compound	symmetry	case	method	remark	result	lab value
Zn2IrMg	#119	-	PBEsol	-	volume 14 Å³/atom	-
Sn2Mg3Sr3O	#1	-	PBEsol	-	density 4.244 g/cm³; mean distance to the nearest neighbour 2.476 Å; lattice constant a 5.653 Å; lattice constant b 6.704 Å; lattice constant c 6.898 Å; mean distance from Sr to its nearest neighbour 2.627 Å	-
TiNb2N3	P-6m2	-	rev-vdW-DF2	-	density of states within about 0.2 eV of the Fermi level 0.415 states/eV per atom	-
Ir2Ba4O9	#164	Se_O defect (6-fold site), 1/18 substitution	PBEsol	-	substitution energy 3.1 eV	-
Sn2TaSSe5	#8	F_i[0] defect, supercell of 27 atoms	r2SCAN+D3(BJ)	-	largest shift of a host atom 1.752 Å	-
RuTiBa2O6	#139	v_Ba[0] defect, 30-atom supercell, referenced to the pure elements	MACE-MPA-0 (machine-learned potential)	-	formation energy 6.1 eV	-
titanium orthosilicate(10-10) slab	#186	thickness t = 4.8 Å	PBEsol	-	ionization energy 6.3 eV	-
Ca2NI	P63/mmc	neutral I vacancy, 32-atom cell	PBEsol	doubtful: the moment doesn't fit the electron count, so bands are partly filled on this k-mesh	net spin moment of the cell 0.778 μB; largest spin moment on one atom 0.015 μB	-
Zr2TiSn2Se10	P3m1	neutral Se vacancy (site 7 of 10), 45-atom cell, from the pure elements	rVV10	-	formation energy 0.9 eV	-
Ga9Ir2	#7	Ge_Ga defect (site 4 of 9), 1/36 substitution	vdW-DF-cx	doubtful: it includes the strain energy of another functional's geometry	substitution energy 0.2 eV	-
SrNi10Au2B6	P1	far pair	r2SCAN+SOC	doubtful: it includes the strain energy of another functional's geometry	interaction energy of the pair (negative for attraction) 0.008 eV	-
Pt4W(110) slab	#87	thickness t = 13.2 Å	r2SCAN	-	density of states within about 0.2 eV of the Fermi level 0.766 states/eV per atom	-
α-zinc orthovanadate	-	Pb_V defect, 1/4 substitution	DSH	-	calculated widest gap near the Fermi level 1.742 eV; calculated gap between filled and empty levels 1.006 eV; net spin moment of the cell 1 μB; largest spin moment on one atom 0.484 μB	undoped Zn3V2O8 (Cmce): band gap 2.96 eV (powder, UV-vis absorption edge with integrating sphere)
IrBaGe	#129	-	PBEsol	-	density of states within about 0.4 eV of the Fermi level 0.607 states/eV per atom	-
AlCu2Co	#160	-	PBEsol	-	density of states within about 0.2 eV of the Fermi level 0.689 states/eV per atom; mean Fermi velocity 3.194 10⁵ m/s; spin polarisation near the Fermi level -45.20 %; shear modulus (Hill average) 62.66 GPa; Young's modulus (Hill average) 165.8 GPa; elastic constant C11 255.5 GPa	-
RuMoV6	#123	Ta_V defect (site 1 of 3), 1/24 substitution	PBEsol	-	substitution energy 0.4 eV	-